Q: What does revPBE+D3(BJ) give for KBa4Bi3O [I4/mcm]?
A: The calculated E_gap is 0.8 eV.

Q: What does HSE06@PBE give for α-aluminum phosphate (+1% biaxial strain in the (0001) plane)?
A: The calculated E_gap is 7.3 eV.
In experiments on unstrained AlPO4 (phase not stated), the optical gap is 8.1 eV.

Task: estimate the DFT-PBE result for ordered W₀.₈Mo₀.₂ [R-3m, no. 166] (+2% biaxial strain in the (0001) plane, other dimensions held).
Answer: calculated E_gap 0.0 eV

Q: What does DFT-PBEsol give for ordered Ga₁.₅Al₀.₅O₃ [R3, no. 146]?
A: The calculated E_gap is 3.3 eV.
Measurements on Ga1.5Al0.5O3 (alloy, monoclinic beta, C2/m) find a band gap of 5.15 eV (film, XPS energy loss onset).

Task: estimate the DFT-PBE result for CsInI₂ [P-3m1, no. 164].
Answer: calculated E_gap 2.3 eV

Q: What does hybrid DFT (HSE06) give for Cd2Zn2S3Te [P3m1]?
A: The calculated E_gap is 0.4 eV.

Q: What does GW (G0W0 from LDA) give for BaAlSiH [P3m1, no. 156] (-2.4% biaxial strain in the (0001) plane) (remark: doubtful: the step to a band edge, which was taken from another method's bands, may not hold here)?
A: The calculated E_gap is 1.2 eV.

Q: What does HSE06@PBE give for In₄Te₂SeS [P3m1, no. 156] (+4.5% biaxial strain in the (0001) plane, other dimensions held) (remark: doubtful: the step to a band edge, which was taken from another method's bands, may not hold here)?
A: The calculated E_gap is 0.0 eV.

Q: What does r2SCAN+SOC give for Li₄GaBSb₂ [R-3m, no. 166] (at 3 GPa)?
A: The calculated E_gap is 0.0 eV.

Q: What does hybrid DFT (HSE06) give for GaAl3As3Sb [R3m]?
A: The calculated E_gap is 1.3 eV.

Task: estimate the hybrid DFT (HSE06) result for GeScSb₃S₇ [P3m1, no. 156] (-3% uniaxial strain along [0001]).
Answer: calculated E_gap 0.9 eV

Task: estimate the r2SCAN+D4 result for ordered InSe₀.₅S₀.₅ [P-6m2, no. 187].
Answer: calculated E_gap 0.9 eV

Q: What does RPBE give for PdNi₇Si₈ [Cm, no. 8] (-3% biaxial strain in the (001) plane)?
A: The calculated E_gap is 0.0 eV.

Q: What does DFT (LDA) give for Cu₃Sn [P6₃/mmc, no. 194] (-1.5% uniaxial strain along [1-100])?
A: The calculated E_gap is 0.0 eV.
Experiment gives unstrained Cu3Sn (Cmcm) a band gap of 0 eV (metallic, no gap).

Q: What does HSE06@PBE give for WMo₃S₇Te [P3m1, no. 156] (+1% biaxial strain in the (0001) plane)?
A: The calculated E_gap is 0.8 eV.

Q: What does SCAN give for tetragonal lead titanate [P4mm, no. 99] (-1% biaxial strain in the (001) plane)?
A: The calculated E_gap is 2.2 eV.

Q: What does DFT-PBE give for Hf4Ta3 [Imm2]?
A: The calculated E_gap is 0.0 eV.

Task: estimate the HSE06@PBE result for ordered Ge₀.₂₅Sn₀.₇₅O₂ [Cmmm, no. 65].
Answer: calculated E_gap 2.3 eV

Task: estimate the DFT-PBEsol result for Ag₂AuIn [Fm-3m, no. 225] (on the lattice of Pd2AuIn).
Answer: calculated E_gap 0.0 eV

Task: estimate the DFT-PBEsol result for TaMnB₄ [Pmmm, no. 47].
Answer: calculated E_gap 0.0 eV

Q: What does DFT (LDA) give for manganese diboride [P6/mmm, no. 191] (+3% biaxial strain in the (0001) plane, other dimensions held)?
A: The calculated E_gap is 0.0 eV.
In the lab, unstrained MnB2 (P6/mmm) shows a band gap of 0 eV (a metal, no gap).

Task: estimate the RPBE result for Sn₄GeS₃Te₂ [R3m, no. 160] (remark: doubtful: the gap is so narrow that the bands may be crossed or inverted).
Answer: calculated E_gap 0.0 eV

Task: estimate the DFT (r2SCAN) result for scandium oxide [C2/m, no. 12].
Answer: calculated E_gap 4.3 eV
Measurements on Sc2O3 (Ia-3) find an optical gap of 5.65 eV (polycrystal, Tauc analysis of the UV absorption edge).

Q: What does DFT (LDA) give for Al₂B₃N₂P₃ [Cm, no. 8] (-1.5% uniaxial strain along [010])?
A: The calculated E_gap is 0.0 eV.